DFT results

According to r2SCAN, Na₆Au₇ (space group R3̄m) has a volume of 21 Å³ per atom. At the r2SCAN+rVV10 level, Na2GeCl6 (space group Fm-3m) shows a volume of 24 Å³ per atom. According to r2SCAN+rVV10, Ba₃Sn₂O₅(OH)₄ (space group C2) has a volume of 12 Å³ per atom. According to r2SCAN+rVV10, KBa₂InS₄ (space group Ama2) has a volume of 27 Å³ per atom. At the vdW-DF3-opt2 level, CsRbO (space group R3̄m) shows a volume of 30 Å³ per atom. At the r2SCAN level, Na₇Pd₃Pb₅ (space group P31m) shows a volume of 27 Å³ per atom. According to r2SCAN+rVV10, CsVH3 (space group P63/mmc) has a volume of 17 Å³ per atom. At the r2SCAN level, Th₂Re₂O₁₁ (space group I4/mmm) shows a volume of 16 Å³ per atom. At the PBE level, NdMo₂SiN (space group Cmcm) shows a volume of 16 Å³ per atom. At the r2SCAN level, Lu₂Ni₃Si₅ (space group Ibam) shows a volume of 14 Å³ per atom. According to r2SCAN+rVV10, Ag₂HgSnSe₄ (space group Pmn2₁) has a volume of 28 Å³ per atom. In the lab, Ag2HgSnSe4 (Pmn21) shows a volume of 27.13 Å³/atom (diffraction). According to r2SCAN+rVV10, CoPt₄SnSe₁₂ (space group C2/m) has a volume of 21 Å³ per atom. At the r2SCAN level, Heusler LuCu2In (space group Fm-3m) shows a volume of 17 Å³ per atom. Experiment gives LuCu2In (Fm-3m) a volume of 17.24 Å³/atom (diffraction). At the rev-vdW-DF2 level, RbC₈I (space group Imm2) shows a volume of 16 Å³ per atom. According to HSEsol, Na₂ZnSiTe₄ (space group I4̄2m) has a volume of 27 Å³ per atom. At the r2SCAN level, Y2CdO4 (space group Fd-3m) shows a volume of 15 Å³ per atom. At the r2SCAN level, Ba2SrWO6 (space group F-43m) shows a volume of 17 Å³ per atom. At the r2SCAN level, Pt2Sb (space group I4/mcm) shows a volume of 19 Å³ per atom. According to r2SCAN, chalcopyrite BeGeN₂ has a volume of 9 Å³ per atom. According to r2SCAN+rVV10, Y₂SnCl₂ (space group P3̄m1) has a volume of 28 Å³ per atom. At the r2SCAN level, Li₂ZnS₂ (space group P3m1) shows a volume of 17 Å³ per atom. According to r2SCAN+U, NaNiRuO4 (space group Imma) has a volume of 12 Å³ per atom. According to PBE, Ca₂OsH₆ (space group Fm3̄m) has a volume of 11 Å³ per atom. According to HSEsol, In₂TiCl₆ (space group Fm3̄m) has a volume of 25 Å³ per atom.